Simulation summary

Mo3Rh2Cu3 in P-4m2 / HSE / volume 13.7 Å³/atom
Rb₂I₂BrCl in Cm / GGA-PBEsol / lattice constant a 22.85 Å / lattice constant b 4.710 Å / lattice constant c 4.690 Å / density 3.555 g/cm³ / mean distance to the nearest neighbour 3.046 Å / mean distance from Rb to its 5 nearest neighbours 3.358 Å
Ca-Ir-Cu-Zn compound CaIrCuZn in R3m / GGA-PBEsol / lowest optical phonon at the zone centre (negative if imaginary) 80.49 cm⁻¹
zirconium molybdenum oxide (ZrMo₂O₈) in Pmn2₁, uniaxial strain ε = -1% along [010] / r²SCAN / volume 18.1 Å³/atom; vs experimental value: unstrained ZrMo2O8 (Pmn21): volume = 17.87 Å³/atom (diffraction)
GaAl3N3P in Amm2 / PET-OMat-S (machine-learned potential) / bulk modulus 138 GPa
Ta2Co3Al in Cmmm / GGA-PBEsol / lowest optical phonon at the zone centre (negative if imaginary) 36.65 cm⁻¹
trigonal BaSi₂ in P3̄m1, -0.75% (0001) biaxial strain / r²SCAN / density of states within about 0.2 eV of the Fermi level 0.280 states/eV per atom / mean Fermi velocity 5.746 10⁵ m/s / Drude plasma energy (mean over directions) 3.386 eV / Drude plasma energy (in the basal plane) 3.586 eV / Drude plasma energy (along c) 2.943 eV / resistivity times mean free path, ρλ (mean over directions) 28.89 10⁻¹⁶ Ω m²
lead manganese iodide (PbMn₂I₆) in C2/m / r2SCAN+rVV10 / volume 36.8 Å³/atom
MgHgS2 in R-3m, -0.5% biaxial strain in the (0001) plane / GGA-PBEsol / computed smallest direct gap 2.005 eV
Ti4RhIn in P4/mmm / MACE-MPA-0 (machine-learned potential) / lowest optical phonon at the zone centre (negative if imaginary) 87.34 cm⁻¹
tin bromide (SnBr₄) in P4̄3m / PET-OMAD-S+D3(BJ) (machine-learned potential) / volume 32.1 Å³/atom; vs experimental value: SnBr4 (P21/c): volume = 38.96 Å³/atom (diffraction)
ScAsS3 in R3c / r²SCAN / mean electron mass 1.60 m_e
SiC in Pnnm / GGA-PBEsol / energy of formation 0.09 eV/atom; vs experimental value: SiC (phase not stated): formation enthalpy = -65.3 kJ/mol, or -0.338 eV/atom (298 K, marked uncertain)
D03 Fe₃Ga in Fm3̄m, 2 GPa / LDA (remark: without LO-TO splitting) / top optical phonon 290 cm-1
potassium niobium fluoride (KNbF₆) in Fm3̄m / SevenNet-0 (machine-learned potential) (remark: without LO-TO splitting) / top optical phonon 644 cm-1
ZnScGaSe₃Te in P1 / HSE / computed band gap 2.49 eV
B₂NP in Pmc2₁, -1.2% (100) biaxial strain / GAM / volume 8.5 Å³/atom
Sc3CoAu2 in P4/mmm / BLYP / volume 19.1 Å³/atom
Cd4MgZnSe5Te in Cm, -2% biaxial strain in the (001) plane / GGA-PBEsol / energy relative to the unstrained cell 4.548 meV/atom / mean in-plane stress, positive in tension -1.330 GPa
Zr₄BN₃ in Pm3̄m / r²SCAN / lowest optical phonon at the zone centre (negative if imaginary) 202.1 cm⁻¹
Mn-Ni-Cu compound Mn₂Ni₃Cu in P4/mmm / PBEsol+DMFT / computed band gap 0.00 eV
scandium indium aluminum nitride (ScIn₃AlN₅) in R3m, uniaxial strain ε = +3% along [11̄00] / SevenNet-l3i5 (machine-learned potential) / volume 14.9 Å³/atom
Ti-Ru-Zn compound Ti₂RuZn in P4/mmm, uniaxial strain ε = +1% along [001] / GGA-PBEsol / density of states within about 0.2 eV of the Fermi level 0.444 states/eV per atom / mean Fermi velocity 3.252 10⁵ m/s / energy relative to the unstrained cell 0.570 meV/atom / uniaxial stress, positive in tension 1.169 GPa
NaLuS2 in R-3m, +1.5% biaxial strain in the (0001) plane / DD-RSH-CAM / computed band gap 4.17 eV